First-principles data

With r2SCAN, we obtain for Sc2Ta3Ir5 (space group #123) a mean atomic volume of 16.1 Å³ per atom.
With HSE06, we obtain for Ba2InV3O11 (space group #14) a mean atomic volume of 15.4 Å³ per atom.
Calculations on RbFeSe2 (space group #15) with r2SCAN yield a mean atomic volume of 29.8 Å³ per atom.
Calculations on MnGaB (space group #65) with r2SCAN yield a mean atomic volume of 11.7 Å³ per atom.
With r2SCAN+rVV10, we obtain for SiTeSe (space group P21/c) a mean atomic volume of 30.1 Å³ per atom.
Calculations on Mn2Fe3F15 (space group C2/c) with r2SCAN yield a mean atomic volume of 12.4 Å³ per atom.
Calculations on BaSbTe3 (space group #11) with r2SCAN yield a mean atomic volume of 37.0 Å³ per atom. Experimentally, BaSbTe3 (P212121) has a volume of 35.51 Å³/atom (diffraction).
With r2SCAN+rVV10, we obtain for InSnSb (space group #8) (spin-paired calculation) a mean atomic volume of 35.0 Å³ per atom.
With r2SCAN+U, we obtain for Co2IrO4 (space group #115) a mean atomic volume of 11.0 Å³ per atom.
With rev-vdW-DF2, we obtain for NaAgNb4Br4F24 (space group #2) a mean atomic volume of 17.6 Å³ per atom.
Calculations on MgMnFeS3 (space group #1) with r2SCAN+rVV10 yield a mean atomic volume of 16.6 Å³ per atom.
Calculations on MgPdInSb3 (space group #129) with r2SCAN+rVV10 yield a mean atomic volume of 23.9 Å³ per atom.
Calculations on Cu3O4 (space group #223) with r2SCAN yield a mean atomic volume of 10.3 Å³ per atom.
With r2SCAN, we obtain for Ni4SbAs3 (space group #63) a mean atomic volume of 14.9 Å³ per atom.
Calculations on La2ZnRhSe6 (space group #14) with r2SCAN+rVV10 yield a mean atomic volume of 22.8 Å³ per atom.
With r2SCAN+rVV10, we obtain for NiPtTaTe2 (space group #62) a mean atomic volume of 21.0 Å³ per atom.
Calculations on Sm4Lu2O9 (space group C2/m) with r2SCANh yield a mean atomic volume of 14.3 Å³ per atom.
With r2SCAN+U, we obtain for CuMnInO4 (space group P2/m) a mean atomic volume of 11.6 Å³ per atom.
Calculations on La2GaSi (space group P21/m) with r2SCAN yield a mean atomic volume of 27.0 Å³ per atom.
With PBEsol, we obtain for LiFe2Mo3N6 (space group #63) a mean atomic volume of 9.2 Å³ per atom.
Calculations on ScTaO3S (space group #2) with r2SCAN+rVV10 yield a mean atomic volume of 14.1 Å³ per atom.
Calculations on Ta2MoN (space group #129) with r2SCAN yield a mean atomic volume of 13.7 Å³ per atom.
Calculations on CaMg4Te5 (space group #12) with r2SCAN+rVV10 yield a mean atomic volume of 27.2 Å³ per atom.
With r2SCAN+rVV10, we obtain for ZrSi2S6 (space group C2/c) a mean atomic volume of 21.7 Å³ per atom.
With r2SCAN+rVV10, we obtain for PmTaBr8 (space group #2) a mean atomic volume of 32.1 Å³ per atom.
With r2SCAN, we obtain for Ca3WInAs5 (space group #186) a mean atomic volume of 28.9 Å³ per atom.
Calculations on HgSb2S (space group #160) with rev-vdW-DF2 yield a mean atomic volume of 30.1 Å³ per atom.
With r2SCAN+rVV10, we obtain for ZnAu3GaSe4 (space group #10) a mean atomic volume of 23.4 Å³ per atom.
Calculations on VCuSi (space group Pnma) with r2SCAN yield a mean atomic volume of 13.0 Å³ per atom.
Calculations on CuPt2ScO6 (space group #65) with r2SCAN yield a mean atomic volume of 11.3 Å³ per atom.
Calculations on HfAl4GeSb (space group #129) with r2SCAN yield a mean atomic volume of 19.5 Å³ per atom.
With r2SCAN+U, we obtain for Nb2VO6 (space group #60) a mean atomic volume of 11.5 Å³ per atom.